Within GGA-PBEsol, MgYCo3Cu (R3m) is found to have a V/N of 14.0 A^3/atom.
Within GGA-PBEsol, neutral Mg on the Y site in Mg3Y3IrAgCu (P3) (supercell size: 27 atoms) is found to have a DOS within ~0.4 eV of E_F of 0.696 states/eV per atom.
InAl4As2Sb3 (R3m) was studied in SevenNet-0 (machine-learned potential), where its C44 equals 16.07 GPa, its VRH Poisson's ratio equals 0.338 and its Vickers hardness (empirical model) equals 2.733 GPa.
SrMnSb2 (P4/nmm) was studied in rVV10 (remark: not the ground state), where its DOS within ~0.4 eV of E_F equals 0.751 states/eV per atom and its maximum local spin moment equals 3.708 μB. Experiment gives SrMnSb2 (orthorhombic Pnma) an ordered moment of 3.8 μB (for Mn, neutron diffraction).
a Pd5Ag3(110) slab (Fmmm) (11.4 Å thin film) was studied in r²SCAN, where its average nearest-neighbor distance ⟨d_NN⟩ equals 2.755 Å, its geometric slab thickness excluding atomic radii equals 9.327 Å and its shortest interatomic distance equals 2.718 Å.
A substitutional Ga impurity at the In site in Ag5In (P-62m) (1/6 substitution) was studied in r²SCAN+SOC (remark: doubtful: it includes the strain energy of another functional's geometry), where its substitution energy E_sub equals 0.28 eV.
Neutral Cd on the Mg site (site 2 of 2) in Mg2CdZn3S6 (Cm) (supercell size: 24 atoms) was studied in DD-RSH-CAM, where its calculated maximum bandgap in the neighbourhood of the Fermi energy equals 3.954 eV and its calculated gap between the highest occupied and lowest unoccupied levels equals 3.954 eV.
A freestanding sheet of CoTeI (P21/m) (2L) was studied in rev-vdW-DF2, where its ionization potential equals 4.90 eV.
Within r²SCAN, Zr3Ga3Al (C2/m) is found to have a cell length a of 10.32 Å, a unit cell dimension b of 3.972 Å, a lattice constant c of 13.41 Å, a calculated density of 6.513 g/cc, an average nearest-neighbor distance ⟨d_NN⟩ of 2.639 Å and a conventional unit cell angle β of 108.9 degrees.
Within r²SCAN, Ir2CoPt (R3m) is found to have a softest optical mode frequency at q = 0 (negative if unstable) of 64.76 cm^-1.
Within WC, a thin film exposing the (110) face of NiAu2Zn (~8 Å thick, outermost Au replaced by Pd) is found to have a work function of 4.63 eV.
Within HSE, the (11-20) surface of hexagonal CsVCl3 (P63/mmc) (10.8 Å film) (remark: not the ground state) is found to have a magnetization M of 0.60 μB per atom.
Within SevenNet-0 (machine-learned potential), a neutral Ba self-interstitial in K2BaTa3O9 (P-3m1) (30-atom host supercell, chemical potentials taken from the elemental phases) is found to have an energy of formation of 4.86 eV.
Within r²SCAN, a substitutional Na impurity at the Ta site in TaSi2 (P3212) (1/9 substitution) is found to have a DOS within ~0.4 eV of E_F of 0.266 states/eV per atom.
Within GGA-PBEsol, neutral Hf on the Zr site (site 3 of 3) in HfZr6N7 (C2/m) (28-atom host supercell, chemical potentials taken from the elemental phases) is found to have an energy of formation of 0.11 eV.
A substitutional H impurity at the O site in tetragonal zircon BiVO4 (1/24 substitution) was studied in HISS (remark: doubtful: the cell isn't fully relaxed), where its calculated maximum bandgap in the neighbourhood of the Fermi energy equals 3.398 eV, its calculated gap between the highest occupied and lowest unoccupied levels equals 3.398 eV, its net magnetic moment of the simulation cell (spin only) equals 1 μB and its maximum local spin moment equals 0.738 μB.
Within OFR2, a substitutional Hf impurity at the Zr site in Zr3Ag3S8 (R-3m) (1/6 substitution) (remark: doubtful: the cells may differ in a second way, such as a distortion that only some of them made, so their differences needn't come from the stated change) is found to have a DOS within ~0.4 eV of E_F of 0.263 states/eV per atom.
Within GGA-PBEsol, an YRuSn3(100) slab (I4mm) (4.7 Å thin film) (remark: doubtful: the cells may differ in a second way, such as a distortion that only some of them made, so their differences needn't come from the stated change) is found to have a work function of 4.21 eV.
Within HSE03, the (100) surface of Nb5Mo4 (I4/mmm) (14.4 Å film) is found to have a work function of 3.84 eV.
Within vdW-DF, a neutral Li-on-Pb antisite in β-LiPb (Pm-3m) (32-atom cell, Pb-rich) is found to have an energy of formation of 0.60 eV.
a Ba6Pd2Zn(11-20) slab (P-31m) (3.9 Å thin film) was studied in HISS (remark: doubtful: it includes the strain energy of another functional's geometry), where its surface energy γ equals 0.42 J m⁻².
Within HSE, a neutral O interstitial defect in Sc3InAl3N7 (Cm) (42-atom host supercell, chemical potentials taken from the elemental phases) (remark: doubtful: it includes the strain energy of another functional's geometry) is found to have an energy of formation of 0.21 eV.
A substitutional Cu impurity at the Pt site (site 2 of 4) in CaY3Pt8 (P3m1) (1/24 substitution) was studied in GGA-PBEsol, where its substitution energy E_sub equals 0.64 eV.
Within GGA-PBEsol, LaAg2Zn (R-3m) is found to have a Debye temperature from elastic constants of 212.7 K.